First-principles data

Compound  Symmetry  System  Functional  Remark  Result  experiment
chalcopyrite CuGaS2  I-42d  -  BLYP  of the electrons alone, at long wavelengths  optical refractive index 3.12; n_max − n_min 0.0364  refractive index = 2.67 (chalcopyrite), size of the birefringence = 0.0057 (ne < no)
zincblende InP  F-43m  geometry optimized at the r²SCAN+rVV10 level  B3LYP  -  calculated smallest direct gap 1.60 eV  band gap = 1.34 eV (zinc blende, 300 K)
GdB6  Pm-3m  -  RPBE  -  a 4.142 Å  a = 4.115 Å (CaB6 type)
rocksalt NaF  -  -  OFR2  -  E_f -2.7 eV per atom  formation enthalpy = -571 kJ/mol (298 K)
scheelite-type SrMoO4  I41/a  -  MS2  -  longitudinal acoustic velocity (vL) 5.04 km/s; transverse elastic wave velocity 2.74 km/s; Debye characteristic temperature 370 K  longitudinal speed of sound = 5.079 km/s (Hill average from single-crystal elastic constants, ultrasonic pulse), transverse speed of sound = 2.83 km/s (298 K, Hill average from single-crystal elastic constants, ultrasonic pulse), Debye temperature = 252 K (scheelite, from elastic constants)
rocksalt YN  -  -  RPBE  -  E_f -1.5 eV per atom  formation enthalpy = -299.2 kJ/mol (cubic, 298 K)
half-Heusler HoNiSb  -  -  PBE+U  4f levels left out  calculated energy gap 0.0 eV  band gap = 0.15 eV (thermal activation gap)
CsHoZnTe3  Cmcm  -  r²SCAN+D3  -  E_f -1.3 eV per atom  -